Within hybrid DFT (HSE06), ordered Sc₀.₂₅Ga₀.₅Al₀.₂₅N (No. 82) is found to have a volume of 11.9 Å³/atom.
hexagonal LiO (uniaxially strained by +0.75% along [11̄00]) was studied in DFT (r2SCAN), where its mean electron effective mass equals 0.93 m_e.
SnSe (No. 87) (ε_biax = +0.8% in the (001) plane) was studied in PET-OMat-S (machine-learned potential), where its volume equals 36.3 Å³/atom. Experimentally, unstrained SnSe (Fm-3m) has a volume of 27.27 Å³/atom (diffraction).
NiAuAgIn2 (P3m1) was studied in hybrid DFT (HSE06), where its computed band gap equals 0.00 eV.